formula & symmetry & system & method & remark & result & expt. \\
\hline
GaVTe4 & P2/m & -1.5% uniaxial strain along [001] & HSE06 & - & largest spin moment on one atom 1.885 μB & - \\
dinickel orthosilicate spinel & - & - & PBE & - & largest spin moment on one atom 1.571 μB & Ni2SiO4 (Pnma): ordered moment = 2.03 μB (for Ni, 2 K, neutron powder diffraction) \\
TiNiGe & Pnma & - & PBE & - & largest spin moment on one atom 0.000 μB & - \\
MnCdSSe & R3m, rhombohedral & - & HSE06 & not the ground state & largest spin moment on one atom 4.434 μB & - \\
Li3Fe3PtO8 & R-3m & - & HSE06 & not the ground state & largest spin moment on one atom 4.199 μB & - \\
manganous sulfide & R-3m, rhombohedral & (10-10) plane strained biaxially by +1.5% & PBEsol & - & largest spin moment on one atom 4.068 μB; energy relative to the unstrained cell 3.180 meV/atom; mean in-plane stress, positive in tension 2.244 GPa & unstrained MnS (α, Fm-3m): ordered moment = 5 μB (for Mn, 4.2 K) \\
MgMnSSe & R3m & - & PBEsol & not the ground state & largest spin moment on one atom 4.234 μB; hole mass (harmonic mean over directions) 0.606 m_e & - \\
K3MnB2O6 & Pnnm & - & r²SCAN & - & largest spin moment on one atom 3.680 μB & - \\
α-manganese monotelluride & - & - & PBE & - & largest spin moment on one atom 3.987 μB; mean Fermi velocity 2.887 10⁵ m/s & ordered moment = 4.62 μB (single crystal, for Mn, 2 K, single-crystal neutron diffraction) \\
Ga$_{3}$CrNi$_{2}$O$_{8}$ & P1, triclinic & - & r²SCAN & - & largest spin moment on one atom 2.880 μB & - \\
CoBiO$_{2}$S & Pmm2, orthorhombic & - & rev-vdW-DF2 & - & largest spin moment on one atom 1.796 μB & - \\
CoCuLa$_{4}$O$_{8}$ & Cmmm, orthorhombic & - & PBE+U & - & largest spin moment on one atom 2.600 μB & - \\
FeSrBO$_{4}$ & Ccc2, orthorhombic & - & r²SCAN & - & largest spin moment on one atom 3.940 μB & - \\
potassium trifluoromanganate & P4/mmm, tetragonal & - & LDA (VWN) & - & largest spin moment on one atom 4.310 μB & KMnF3 (Pnma): ordered moment = 4.8 μB (for Mn, give or take 0.2, at 10 K, by neutron diffraction, on a powder) \\
CuV3O7 & R-3 & - & PBE+U & - & largest spin moment on one atom 0.940 μB & - \\
ZnMnTe$_{2}$ & Cm, monoclinic & - & PBEsol+U & - & largest spin moment on one atom 4.460 μB & - \\